r²SCAN predicts that MgZnO2 in Pmn21 has a volume of 12.3 Å³/atom. GGA-PBEsol gives PtPd3Ge2Si2 in Amm2 a volume of 14.8 Å³/atom. HISS predicts that PbGe3C2 in P3m1 (at 5 gigapascals) has a theoretical band gap of 0.00 eV. r²SCAN predicts that NbGa3 in I4/mmm has a density of states within about 0.2 eV of the Fermi level of 0.138 states/eV per atom, a Drude plasma energy (mean over directions) of 2.132 eV, a Drude plasma energy (in the basal plane) of 2.078 eV, a Drude plasma energy (along c) of 2.237 eV, a resistivity times mean free path, ρλ (mean over directions) of 52.63 10⁻¹⁶ Ω m² and a resistivity times mean free path, ρλ (in the basal plane) of 59.33 10⁻¹⁶ Ω m². r²SCAN+D4 gives Li6PO5F in F-43m a lowest optical phonon at the zone centre (negative if imaginary) of -202.7 cm⁻¹, a mean electronic relative permittivity of 2.333, a long-wavelength refractive index (mean over directions) of 1.527 and a birefringence (extraordinary less ordinary index) of 0.000. EAM (force field) gives FeNi5 in P4/mmm (remark: without LO-TO splitting) a highest zone-center phonon of 315 cm-1. LAK predicts that cesium tetrachloropalladate(II) (Cs2PdCl4) in P4/mmm (remark: doubtful) has a hole mass (harmonic mean over directions) of 4.330 m_e. PET-MAD-S 1.6 (machine-learned potential) predicts that B2 ruthenium aluminide in Pm-3m ((110)-plane biaxial strain: +1.5%) has a volume of 13.5 Å³/atom. When unstrained RuAl (Pm-3m) is measured, the volume is 13.39 Å³/atom (diffraction). r²SCAN predicts that NaCs4NBr2 in R-3m has a formation energy of -0.68 eV/atom. HSE gives TiTaGe in I4/mmm a lowest optical phonon at the zone centre (negative if imaginary) of 124.0 cm⁻¹. PET-OMat-S (machine-learned potential) gives SrMg6Al2 in P4/mmm an elastic constant C44 of 27.80 GPa, a Poisson's ratio (Hill average) of 0.295, a longitudinal speed of sound in a polycrystal of 5.220 km/s, a transverse speed of sound in a polycrystal of 2.817 km/s and an elastic Debye temperature of 322.2 K. rVV10 gives NbPt2S3Se3 in Cm a bulk modulus of 44 GPa. r²SCAN gives CsLiZnO2 in I-4m2 (remark: doubtful) a hole mass (harmonic mean over directions) of 2.645 m_e. Stillinger-Weber (force field) predicts that Cd5HgZn2Se8 in P3m1 has a lowest optical phonon at the zone centre (negative if imaginary) of 22.39 cm⁻¹. SevenNet-0+D3(BJ) (machine-learned potential) gives In2Ga2S3Te in Cm a shear modulus (Hill average) of 13.61 GPa, a Young's modulus (Hill average) of 35.54 GPa, a highest zone-centre vibration of the computed cell of 302.2 cm⁻¹ and a Poisson's ratio (Hill average) of 0.306. HSE predicts that Pb3Si11 in I-4m2 has a theoretical band gap of 0.00 eV. r²SCAN+rVV10+SOC gives Mo2PdTe3Se3 in R3 a density of states within about 0.2 eV of the Fermi level of 0.763 states/eV per atom, a largest spin moment on one atom of 0.203 μB and a largest orbital moment on one atom, in size of 0.025 μB. vdW-DF2 gives iron germanide (FeGe) in Pm-3m a volume of 13.2 Å³/atom. In experiments on FeGe (P213), the volume is 12.89 Å³/atom (diffraction). DFT-LDA gives stannite copper cadmium tin selenide (remark: without LO-TO splitting) a highest zone-center phonon of 228 cm-1. r²SCAN predicts that Zn2SeTe in P-4m2 (+1.5% axial strain in the [001] direction) has a volume of 25.7 Å³/atom. GGA-PBEsol gives BeCdZn2S4 in R3m ((0001)-plane biaxial strain: -3%) a static dielectric constant of 8.9. RPA@r²SCAN predicts that MgZnMo2N4 in P-3m1 has a formation energy of -0.60 eV/atom. r²SCAN predicts that GaAl2PAs2 in I-4m2 has a formation energy of -0.60 eV/atom. PBEsol+D4 predicts that KAlSbH in R3m has a volume of 24.9 Å³/atom. GGA-PBEsol predicts that GeSi4C5 in R3m has a hole mass (harmonic mean over directions) of 0.514 m_e, a shear modulus (Hill average) of 178.4 GPa, a Young's modulus (Hill average) of 418.9 GPa, an elastic constant C11 of 486.0 GPa and an elastic constant C12 of 96.90 GPa. GGA-PBEsol gives ScNbRu4 in F-43m (using the ScNbCo4 cell parameters) a lowest optical phonon at the zone centre (negative if imaginary) of -93.54 cm⁻¹. HSE predicts that Hf4InC2As in P-6m2 has a density of states within about 0.2 eV of the Fermi level of 0.334 states/eV per atom. rigid-ion Morse (force field) predicts that SnSiO4 in I-4 (at 7.5 gigapascals) has a volume of 12.8 Å³/atom. HSE gives Ca6Te2Se3 in C2/m a theoretical smallest direct gap of 1.040 eV. r²SCAN+rVV10 gives La2YFe3Si6 in C2/m a formation energy of -0.52 eV/atom. HSE gives CaSn2Sb in P4/mmm (remark: without LO-TO splitting) a highest zone-center phonon of 184 cm-1. HISS gives FeGa2Te4 in P-42m (-3.6% axial strain in the [001] direction) (remark: not the ground state) a largest spin moment on one atom of 3.659 μB, an energy relative to the unstrained cell of 5.020 meV/atom and a uniaxial stress, positive in tension of -1.416 GPa.